Calculations on Mg4STe3 (space group P3m1, No. 156) with r²SCAN yield a theoretical largest gap near EF of 2.402 eV and a theoretical energy gap between occupied and unoccupied states of 2.402 eV. Calculations on a neutral O vacancy (site 4 of 8) in Ti3GeO8 (space group Pm) (24-atom cell) with r²SCAN+rVV10 yield a theoretical largest gap near EF of 2.440 eV and a theoretical energy gap between occupied and unoccupied states of 2.440 eV. Calculations on a neutral Hg antisite on the Se site in HgCd2S2Se (space group P3m1, No. 156) (under +1.6% of biaxial strain in the (0001) plane (on the ordered crystal's own axes), 24-atom cell) with PBE yield a theoretical largest gap near EF of 0.879 eV and a theoretical energy gap between occupied and unoccupied states of 0.162 eV. Calculations on niobium iron antimonide (space group F-43m, No. 216) with WC yield a theoretical largest gap near EF of 0.529 eV and a theoretical energy gap between occupied and unoccupied states of 0.529 eV. Experiment gives it a band gap of 0.41 eV (room-temperature FTIR reflectance). With PBE0@PBE, we obtain for a neutral Ge antisite on the Si site in SiGeO4 (space group Cmmm, No. 65) (24-atom cell) a theoretical largest gap near EF of 5.293 eV and a theoretical energy gap between occupied and unoccupied states of 5.293 eV. With LDA, we obtain for a neutral N monovacancy (site 4 of 4) in tritin tetranitride (space group P31c, No. 159) (28-atom cell) a theoretical largest gap near EF of 0.676 eV and a theoretical energy gap between occupied and unoccupied states of 0.000 eV. When undoped Sn3N4 (γ, spinel, Fd-3m) is measured, the band gap is 1.55 eV. With HSE06, we obtain for Te incorporated on the S sublattice (next to 3 Cd and 3 Zn) in ZnCdMgS3 (space group P3m1, No. 156) (1 in 12) (remark: doubtful: the step to a band edge, which was taken from another method's bands, may not hold here) a theoretical largest gap near EF of 0.927 eV and a theoretical energy gap between occupied and unoccupied states of 0.927 eV. Calculations on pyrargyrite silver orthothioantimonite with PBEsol+D3(BJ) yield a theoretical largest gap near EF of 0.439 eV and a theoretical energy gap between occupied and unoccupied states of 0.439 eV. Experimentally, it has a band gap of 1.91 eV (single crystal, 300 K, optical absorption edge). With PBE, we obtain for N incorporated on the O sublattice (4-fold site) in SnSiO4 (space group Cmmm, No. 65) (under +3% of biaxial strain in the (010) plane ({110} on the underlying tetragonal axes), 6.25% N) a theoretical largest gap near EF of 0.994 eV and a theoretical energy gap between occupied and unoccupied states of 0.994 eV. With vdW-DF-cx, we obtain for Sr2BaP2O8 (space group R-3m, No. 166) a theoretical largest gap near EF of 5.320 eV and a theoretical energy gap between occupied and unoccupied states of 5.320 eV. With LAK, we obtain for scandium orthoaluminate (space group R32, No. 155) a theoretical largest gap near EF of 5.141 eV and a theoretical energy gap between occupied and unoccupied states of 5.141 eV. With mBJ, we obtain for InAlPAs (space group Pm) a theoretical largest gap near EF of 1.769 eV and a theoretical energy gap between occupied and unoccupied states of 1.769 eV.